DFT results

Formula  Space group  Case  measured  Method  Remark  Result
WSSe  P-3m1  -  WSSe (P3m1): optical gap 1.9 eV (film, 1 layer, 0 K, photoluminescence)  GW (G0W0 from PBE)  doubtful  calculated band gap E_g 1.09 eV
tetragonal WO3  P4/ncc  -  WO3 (P21/c): formation enthalpy -201.45 kcal/mol, or -2.1839 eV/atom (298 K, yellow form)  r2SCAN meta-GGA  doubtful: it includes the strain energy of another functional's geometry  formation energy -2.30 eV/atom
CoNi3Al4  P4/mmm  at 1.5 GPa  -  GGA-PBEsol  -  atomic volume 11.5 Å³ per atom
PbZnS2  Cm  +1.5% biaxial strain in the (010) plane  -  GGA-PBEsol  -  effective mass of electrons 0.21 m_e
Ba3ZrTi2O9  P4mm  -  -  r2SCAN meta-GGA  -  lattice parameter a 4.080 Å; cell parameter along the c axis 12.20 Å; D_calc 6.075 g/cm3; mean nearest-neighbour distance 2.159 Å
W2SSe2Te  Cm  -  -  MACE-MPA-0+D3(BJ) (machine-learned potential)  without LO-TO splitting  top zone-centre optical mode 365 1/cm
hexagonal zinc sulfide  -  +0.8% uniaxial strain along [11-20]  -  GGA-PBEsol  -  strain averaged over the two transverse directions -0.239 %
In2GaAlO6  Cm  +3% biaxial strain in the (001) plane, other dimensions held  -  DFT-LDA  -  strain energy 17.53 meV per atom; ⟨σ_∥⟩ (tension positive) 7.916 GPa
Ba2ZrTiO6  Fm-3m  -1.6% biaxial strain in the (110) plane  -  GGA-PBE  -  calculated direct gap E_g,dir 2.191 eV
Ti5SiN8  I-4  -  -  GLLB-SC  -  effective mass of electrons 1.27 m_e
In3Sb3SeTe8  Cm  +0.8% biaxial strain in the (001) plane  -  PBE+D3(BJ)  -  atomic volume 30.5 Å³ per atom
SnSi2N4  Imma  -  -  PET-MAD-S 1.6+D3(BJ) (machine-learned potential)  -  lowest optical phonon frequency at Γ (imaginary shown as negative) 132.7 1/cm